[PBE0@PBE] LiInO2 (P-6m2, No. 187), at 4 GPa, started as P3m1: calculated energy band gap = 2.85 eV [experiment: LiInO2 (tetragonal, I41/amd) at ambient pressure: band gap 4.0 eV (powder, UV-vis diffuse reflectance)]
[EAM (force field)] D023 TiAl3: bulk elastic modulus = 50 GPa [experiment: TiAl3 (tI8, I4/mmm): bulk modulus 105.6 GPa (polycrystal, average of single-crystal constants)]